{"formula": "Ni3V2O8", "sg": "Cmce", "xc": "r2SCAN+U+rVV10", "remark": "the magnetic order is undecided", "largest atomic moment [μB]": 1.68, "magnetisation [T]": 0.17, "lead of parallel spins over the best other order [meV per magnetic atom]": 0.0, "measured": "ordered moment = 2.4 μB (single crystal, for Ni, 0.1 K, single-crystal neutron diffraction)"}
{"formula": "Ca1 Ge1", "sg": "Cmcm, no. 63", "xc": "DFT-r2SCAN", "formation energy [eV/atom]": -0.8}
{"formula": "InTa3O9", "sg": "P21/m", "xc": "DFT-r2SCAN", "bulk modulus [GPa]": 127}
{"formula": "Mg3Al2S6", "sg": "R3", "xc": "r2SCAN+rVV10 with the gap of HSE06, with independent particles", "highest principal long-wave refractive index": 2.04, "energy of the single oscillator that stands for its dispersion [eV]": 7.7}
{"formula": "Al9 Nd2 Rh3", "sg": "Cmcm, no. 63", "xc": "Meep, on r2SCAN", "wire-grid extinction ratio at 365 nm [dB]": 35.7, "wire-grid transmittance at 365 nm [%]": 65}
{"formula": "Co7Ge", "sg": "Cmmm", "xc": "r2SCAN, with independent particles", "film's extinction coefficient k at 248 nm": 1.93, "film's refractive index n at 248 nm": 1.52}
{"formula": "Gd3 O6 Y1", "sg": "R-3, no. 148", "xc": "DFT-r2SCAN", "magnetic moment [μB/atom]": 0.0}
{"formula": "Ag5 Mg1", "sg": "Cmmm, no. 65", "xc": "DFT-r2SCAN", "volume [Å³/atom]": 17}
{"formula": "CsMg4P3", "sg": "P4/mmm", "case": "(001) surface", "xc": "DFT-r2SCAN", "surface energy [J/m2]": 0.3}
{"formula": "Mg4ZnSe5", "sg": "I-4", "case": "temperature: 600, bands: hse06, carriers: electrons, doping: 19", "xc": "phonons at Γ and the response to a field (r2SCAN+rVV10)", "static permittivity, as AMSET was given it": 7.1, "polar phonon's effective energy [meV]": 39}
{"formula": "Be1 Mg1 P4 Sn2", "sg": "I-4, no. 82", "xc": "r2SCANh", "remark": "without LO-TO splitting", "highest zone-center phonon [cm-1]": 525}
{"formula": "Cd1 Ge1 Li2 Te4", "sg": "I-42m, no. 121", "xc": "DFT-r2SCAN", "bulk modulus [GPa]": 29}
{"formula": "Ba1 O5 Zr2", "sg": "C2/m, no. 12", "xc": "DFT-r2SCAN", "lattice thermal conductivity in its best direction at 300 K by the Boltzmann equation in r2SCAN [W/(m K)]": 2.36}
{"formula": "Bi2 Co1 Fe1 O6", "sg": "R3, no. 146", "xc": "DFT-r2SCAN", "formation energy [eV/atom]": -1.3}
{"formula": "Ba1 Br3 Cs1", "sg": "R3c, no. 161", "xc": "r2SCAN, static, by perturbation theory", "largest static d for like polarisations [pm/V]": 0.72, "powder-averaged static d [pm/V]": 0.38}
{"formula": "As2 Ba2 Ge1", "sg": "P2_1/c, no. 14", "xc": "perturbation theory (r2SCAN)", "electronic permittivity, as AMSET was given it": 10.2}